half-Heusler HfNiSn (F-43m)
functional: DFT-PBEsol
a-axis lattice constant: 6.038 Å
experiment: a = 6.084 Å (diffraction)

BaZnOS (Cmcm)
functional: optB88-vdW
a-axis lattice constant: 3.954 Å
unit-cell parameter b: 12.956 Å
unit-cell edge length c: 6.123 Å
experiment: a = 3.962, b = 12.854, c = 6.117 Å (240 K, diffraction, on the paper's own axes)

CsCl-type CsAu (Pm-3m)
functional: SCAN
a-axis lattice constant: 4.255 Å
experiment: a = 4.263 Å (X-ray diffraction)

cubic Tl3TaS4 (I-43m)
functional: MS2
a-axis lattice constant: 7.688 Å
experiment: a = 7.67 Å (diffraction)

monoclinic Ba2B6O9(OH)4 (P21)
functional: rVV10
a-axis lattice constant: 6.855 Å
unit-cell parameter b: 8.778 Å
unit-cell edge length c: 8.500 Å
β angle: 100.62 deg

brucite (magnesium hydroxide)
functional: revTPSS
a-axis lattice constant: 3.160 Å
unit-cell edge length c: 4.694 Å
experiment: a = 3.131, c = 4.76 Å (brucite)

antifluorite lithium selenide
functional: DFT-PBEsol
a-axis lattice constant: 5.946 Å
experiment: a = 6.005 Å (antifluorite)

FeSi-type chromium monosilicide
functional: BLYP
a-axis lattice constant: 4.664 Å
experiment: a = 4.629 Å (cubic B20, X-ray diffraction)

chalcopyrite copper indium diselenide
functional: vdW-DF-cx
a-axis lattice constant: 5.791 Å
unit-cell edge length c: 11.663 Å
experiment: a = 5.785, c = 11.57 Å (chalcopyrite, 298 K)

tetragonal Cu3SbSe4 (I-42m)
functional: vdW-DF-cx
a-axis lattice constant: 5.659 Å
unit-cell edge length c: 11.249 Å
experiment: a = 5.654, c = 11.256 Å (298 K)

Sr2SnSe5 (P21212)
functional: RPBE
a-axis lattice constant: 12.385 Å
unit-cell parameter b: 17.167 Å
unit-cell edge length c: 8.930 Å
experiment: a = 12.028, b = 16.541, c = 8.611 Å (293 K, diffraction, on the paper's own axes)

ErPt2 (Fd-3m)
functional: rVV10
a-axis lattice constant: 7.732 Å
experiment: a = 7.575 Å (diffraction)